Computed values

[G₀W₀@HSE06 with spin-orbit coupling] strontium indate (Pnma, orthorhombic), start: HSE06: theoretical bandgap energy = 4.34 eV [experiment: band gap = 3.6 eV (tunnel structure)]
[HSE06] Ba8SrB6N12 (Pm-3m, cubic): theoretical bandgap energy = 3.21 eV
[HSE06+D3] Sc2TeS2 (P-3m1, trigonal): theoretical bandgap energy = 1.62 eV
[HSE06] lithium dichromate (C2/c, monoclinic): theoretical bandgap energy = 3.81 eV
[HSE06] TlPbPS4 (Pnma, orthorhombic): theoretical bandgap energy = 2.76 eV
[HSEsol] TlTeI3 (P21/c, monoclinic): theoretical bandgap energy = 1.63 eV
[HSE06] BiMg2FeO6 (R3, rhombohedral): theoretical bandgap energy = 2.51 eV
[HSE06] chalcopyrite-type zinc tin antimonide: theoretical bandgap energy = 0.58 eV [experiment: band gap = 0.4 eV]
[HSE06 with spin-orbit coupling] HgZnSeS (R3m): theoretical bandgap energy = 1.18 eV
[HSE06] KGa3 (I-4m2, tetragonal): theoretical bandgap energy = 0.56 eV
[r²SCANh] Sn4GeTe4Se (R3m): theoretical bandgap energy = 0.54 eV
[r2SCAN] Pd4ZnAl3 (R3): theoretical bandgap energy = 0.00 eV
[HSE06] Cd4TeS3 (Pmn21): theoretical bandgap energy = 1.93 eV
[G0W0 with spin-orbit coupling] AgIn3P2Te2 (P-4m2, tetragonal): theoretical bandgap energy = 0.52 eV
[G0W0 with spin-orbit coupling] InSbTe3 (R3m, rhombohedral): theoretical bandgap energy = 0.60 eV
[r²SCAN+U] 2H delafossite silver aluminate: theoretical bandgap energy = 1.90 eV [experiment: AgAlO2 (Pna21): band gap = 2.83 eV]
[an optimally tuned hybrid] terbium oxyselenide (P-3m1, trigonal) (remark: 4f levels left out): theoretical bandgap energy = 3.89 eV
[HSE06] La2O2(O2) (C2/m): theoretical bandgap energy = 5.18 eV
[r2SCAN] ZrTi2O (Cmmm): theoretical bandgap energy = 0.00 eV
[DD-r²SCANH with spin-orbit coupling] AlSbO3 (R-3): theoretical bandgap energy = 4.86 eV
[DD-RSH-CAM with spin-orbit coupling] Tl3NbS4 (I-43m, cubic): theoretical bandgap energy = 3.01 eV [experiment: optical gap = 2.5 eV (optical transmittance edge)]
[HSE06] ordered BeSe0.5S0.5 (P-4m2, tetragonal): theoretical bandgap energy = 3.38 eV
[r²SCANh] Bi3GaO6 (Cmc21, orthorhombic): theoretical bandgap energy = 3.73 eV
[r2SCAN] ordered Mg0.75Zn0.25Te (P-43m, cubic): theoretical bandgap energy = 2.42 eV
[G0W0 with spin-orbit coupling] Ga3O3N (R-3m, rhombohedral): theoretical bandgap energy = 3.93 eV
[r2SCAN] Li6Au2Zn (R-3m, rhombohedral): theoretical bandgap energy = 0.00 eV
[an optimally tuned hybrid with spin-orbit coupling] NaLa5Te8 (I-4, tetragonal): theoretical bandgap energy = 1.60 eV
[HSE06] LaCoN3 (C2/m, monoclinic): theoretical bandgap energy = 1.36 eV
[r²SCAN+U] copper(III) oxide (R-3c, rhombohedral): theoretical bandgap energy = 0.92 eV
[HSE06] SrGaSbO5 (C2/c): theoretical bandgap energy = 4.13 eV
[DD-r²SCANH] Mg3Si4O10(O2) (Cc, monoclinic): theoretical bandgap energy = 8.46 eV
[DD-r²SCANH with spin-orbit coupling] Ag3Pb2Cl7 (Cmc21, orthorhombic): theoretical bandgap energy = 3.97 eV